First-principles data

According to r²SCAN+D3(BJ), VSeTe (P-3m1) has a volume of 22.9 Å³ per atom. According to r2SCAN meta-GGA, cubic BaCrO6SnSr (F-43m) (+3% (001) biaxial strain) has a volume of 13.2 Å³ per atom. According to PET-OMat-S (machine-learned potential), H2V2O5 (C2/m) has a volume of 10.1 Å³ per atom. According to HSE06 hybrid DFT, Sn (R-3m) has a volume of 27.1 Å³ per atom. Experiment gives Sn (I41/amd) a volume of 27.06 Å³/atom (298 K, diffraction). According to DFT (PBEsol), rhombohedral AlPt6 (R-3) has a volume of 14.9 Å³ per atom. According to r²SCAN-L, hexagonal gallium ferrite (FeGaO3) (P63/mmc) (spin-parallel state) has a volume of 10.6 Å³ per atom. At the DFT (PBEsol) level, kappa-alumina shows a volume of 9.0 Å³ per atom. When it is measured, the volume is 9.03 Å³/atom (diffraction). According to r2SCAN meta-GGA, orthorhombic AsCd4ISe2 (Ama2) has a volume of 31.2 Å³ per atom.